First-principles data

PET-MAD-S 1.6 (machine-learned potential) predicts that Sc₂Cu₂Al (#127) has a wavenumber of the lowest-lying optical phonon at the Brillouin zone centre (negative if imaginary) of 67.88 cm⁻¹.
r2SCAN meta-GGA predicts that CdHfF₆ (#123) (P4/mmm ordered phase, 67% dissimilar pairs) has an average volume per atom of 19.0 A^3/atom.
vdW-DF2 gives Ag3Sn2Sb (P4/mmm) a theoretical VBM–CBM gap of 0.00 eV.
HSE06 hybrid DFT gives L10 VRh an average volume per atom of 13.2 A^3/atom. Experimentally, it has a volume of 13.58 Å³/atom (diffraction).
r2SCAN meta-GGA predicts that BaSrHgP₂ (#36) has a directional harmonic mean hole mass ⟨1/mh*⟩⁻¹ of 0.298 m_0.
HSE06 hybrid DFT gives Ca2Pt2Hg (Immm) a wavenumber of the lowest-lying optical phonon at the Brillouin zone centre (negative if imaginary) of 55.70 cm⁻¹.
HSE06+D3(BJ) predicts that C₆H₆N₂O₂Te (#2) (at 2 gigapascals) has an average volume per atom of 10.1 A^3/atom.
DFT (PBEsol) gives ordered In₀.₁₂₅Al₀.₈₇₅As₀.₈₇₅P₀.₁₂₅ (#8) (biaxial ε∥ = -3%, (100) plane) (remark: doubtful) an electron band mass of 0.31 m_0.
WC gives CsTiSe₂ (#15) (biaxial ε∥ = -3%, (100) plane) a net magnetization of 0.25 Bohr magnetons per atom.
r2SCAN meta-GGA predicts that URuGa5 (P4/mmm) (remark: not the ground state; doubtful) has an average volume per atom of 18.1 A^3/atom.
DFT (PBEsol) predicts that Zn5SeTe4 (I-4m2) has a directional harmonic mean hole mass ⟨1/mh*⟩⁻¹ of 0.192 m_0.
DSH predicts that silicon(IV) oxide (#182) ([112̄0] axis strained uniaxially by -0.8%) has a theoretical VBM–CBM gap of 10.57 eV. In the lab, unstrained SiO2 (amorphous, fused silica) shows a band gap of 9.0 eV (298 K).
r2SCAN meta-GGA predicts that NaCo3O2F6 (P21/c) has a largest atomic spin magnetic moment of 3.080 μ_B.
r2SCAN meta-GGA predicts that Y₂IrPd₃ (#166) (at 12 gigapascals) has an average volume per atom of 17.2 A^3/atom.
HSE06 hybrid DFT predicts that Sc₄P₃S (#65) (under biaxial strain of +1.6% in the (100) plane, other dimensions fixed) has an average DOS within approximately ±0.2 eV of the Fermi level of 0.187 states/eV per atom.
DD-r2SCANH predicts that iodine(V) fluoride (#36) (biaxial ε∥ = +3%, (001) plane) has a theoretical minimum vertical band gap of 9.740 eV.